Calculated properties

Within PET-OMAD-S (machine-learned potential), hexagonal Sc3In [P6_3/mmc, hexagonal] is found to have a mean atomic volume of 22.3 Å³/atom. Experiment gives it a volume of 23.13 Å³/atom (diffraction).
Within SevenNet-0 (machine-learned potential), ordered Ga0.75Al0.25P0.25As0.75 [Pmm2, orthorhombic] (+0.5% biaxial strain in the (001) plane) is found to have a mean atomic volume of 23.0 Å³/atom.
TiTaN [P4/mmm, tetragonal] was studied in PBEsol, where its mean atomic volume equals 12.4 Å³/atom.
Within PET-OMat-S (machine-learned potential), TiSiC2 [R3m, rhombohedral] (at 3 GPa) is found to have a mean atomic volume of 11.7 Å³/atom.